Simulation summary

BeCd2Te3 [P3m1] / AM05 (remark: doubtful: it includes the strain energy of another functional's geometry) / energy of formation: -0.30 eV/atom
BeZnSnPbP4 [I-4] / DFT (r2SCAN) / energy of formation: -0.19 eV/atom
Mg3ZnS3Se [P3m1] / LDA+SOC (remark: doubtful: it includes the strain energy of another functional's geometry) / energy of formation: -1.26 eV/atom
TaIr3 [P63/mmc] / LAK (remark: doubtful: it includes the strain energy of another functional's geometry) / energy of formation: -0.76 eV/atom
HfZr2Ti3Nb3Ga3 [Cmm2] / BEEF-vdW / energy of formation: -0.24 eV/atom
MgLaPd2Si [I-4m2] / TM / energy of formation: -0.66 eV/atom
NaSe [P6_3/mmc] / DFT (LDA) / energy of formation: -0.82 eV/atom; vs measured: formation enthalpy -193.9 kJ/mol (reaction calorimetry in liquid ammonia)
LiTiRuSb [F-43m] / DFT (r2SCAN) / energy of formation: -0.64 eV/atom
VNi [P2/m] / hybrid DFT (HSE06) / energy of formation: -0.09 eV/atom
BaCaBeSb2 [Cmc2_1] / DFT (r2SCAN) / energy of formation: -0.90 eV/atom
MoB3 [R-3m] / PET-MAD-S 1.6 (machine-learned potential) / energy of formation: -0.35 eV/atom
MnHfF6 [R-3] / hybrid DFT (HSE06) / energy of formation: -3.60 eV/atom
Rh3Al [P6_3/mmc] / DFT-PBEsol / energy of formation: -0.46 eV/atom
MgCd2SeSTe [Cm] / vdW-DF2 / energy of formation: -0.85 eV/atom
Fe5As [Cmmm] / DFT (LDA) (remark: doubtful: it includes the strain energy of another functional's geometry) / energy of formation: -0.04 eV/atom
Ga6PAs3Sb2 [P-4m2] / DFT (LDA) (remark: doubtful: it includes the strain energy of another functional's geometry) / energy of formation: -0.22 eV/atom